Computed values

formula	space group	system	measured	functional	remark	result
NbMnIrAl	F$\bar{4}$3m	-	-	r²SCAN	-	B$_0$ 242 GPa
antiperovskite Sc$_3$InN	-	under uniaxial strain of +0.5% in the [001] direction	unstrained Sc3InN (Pm-3m): volume = 17.60 Å³/atom (diffraction)	mBEEF	-	average volume per atom 18 Å³/atom
C$_4$H$_3$Cl$_2$NS	P2$_1$/c	at 1.5 GPa	-	DFT-LDA	-	CBM effective mass 1.47 m_0
NbWCN	Pm	under biaxial strain of -1% in the (001) plane	-	rev-vdW-DF2	-	density of states N(E) averaged over approximately E$_F$ ± 0.2 eV 0.298 states/eV per atom
Mg6ZnAl	P4/mmm	-	-	TPSS	-	density of states N(E) averaged over approximately E$_F$ ± 0.2 eV 0.392 states/eV per atom
C$_6$H$_6$BFO$_2$	P2$_1$/c	under biaxial strain of +1% in the (010) plane	-	r²SCAN	-	CBM effective mass 3.04 m_0
Heusler Ni$_2$CuSn	-	at 4 GPa	Ni2CuSn (Fm-3m) at ambient pressure: volume = 13.05 Å³/atom (diffraction)	PET-OMat-S (machine-learned potential)	-	average volume per atom 13 Å³/atom
Na2MgI4	Cmmm	-	-	GGA-PBEsol	-	CBM effective mass 0.30 m_0
CaAu$_2$GeS$_2$Se$_2$	C2	+2.4% biaxial (100) strain at constant perpendicular cell length	-	HSE06+D3	-	computed smallest direct gap 2.233 eV; harmonic mean of the directional hole effective masses 0.632 m_0; strain energy 5.776 meV per atom; mean biaxial stress (tension positive) 1.593 GPa
SrCrO$_2$	P4/mmm	using the SrCuO$_2$ cell parameters	-	DFT-LDA	-	total magnetic moment per atom 0.7 Bohr magnetons per atom
TiRu$_3$	Pm$\bar{3}$m	-	-	RPA@r2SCAN	-	heat of formation -0.2 eV/atom
ordered Hf$_{0.5}$Zr$_{0.5}$SiAs	P4mm	-	-	r²SCAN	-	average volume per atom 18 Å³/atom
Ni$_4$IrCu$_2$	C2/m	-	-	GGA-PBEsol	-	B$_0$ 231 GPa
Ga$_4$Al$_3$SbAs$_6$	R3m	-	-	r²SCAN	-	computed smallest direct gap 0.239 eV
Mn$_6$Pd$_5$Ni	Immm	-	-	r²SCAN	not the ground state	computed E$_{gap}$ 0.0 eV
C$_8$H$_7$BrO$_2$	P$\bar{1}$	at 2 GPa	-	rVV10	doubtful: the cell isn't fully relaxed; without LO-TO splitting	highest phonon wavenumber at q = 0 (without LO–TO splitting) 3147 cm^-1
ordered CuInSe$_{1.75}$S$_{0.25}$	Imm2	-3.6% uniaxial deformation along [010], cell otherwise fixed	-	HSE	-	computed smallest direct gap 0.758 eV
Hg7S2Te5	R3m	at 2 GPa	-	r²SCAN	-	dilatation ΔV/V -4.099 %
Ta$_2$Nb$_4$As$_3$P$_3$	Cm	-	-	r²SCAN	-	length of lattice vector a 12.08 Å; lattice parameter b 3.413 Å; unit cell dimension c 10.11 Å; density 8.717 g/cm³; avg. NN distance r$_{NN}$ 2.556 Å; β (conventional cell) 106.2 deg
Cu2Zn3Ga3	R32	on the lattice of Ag2Zn3Ga3	-	GGA-PBEsol	-	avg. NN distance r$_{NN}$ 2.577 Å; average Cu-site bond length (12 nearest neighbors) 2.806 Å
Cr$_7$Ru	I4/mmm	-	-	r²SCAN	doubtful	reflectance at 589 nm 55.69 %; refractive index n (λ = 589 nm) 4.397; imaginary part of the refractive index at 589 nm 3.251; refractive index n (λ = 193 nm) 0.821; imaginary part of the refractive index at 193 nm 2.576
Cs$_2$Cu$_2$ZrTe$_4$	C222	-	-	r²SCAN	-	average volume per atom 35 Å³/atom
Ba3Si4	Immm	on the lattice of Ba3Ge4	-	r²SCAN	-	density of states N(E) averaged over approximately E$_F$ ± 0.2 eV 0.509 states/eV per atom
MnCo7	Im-3m	-	-	r²SCAN	-	average volume per atom 11 Å³/atom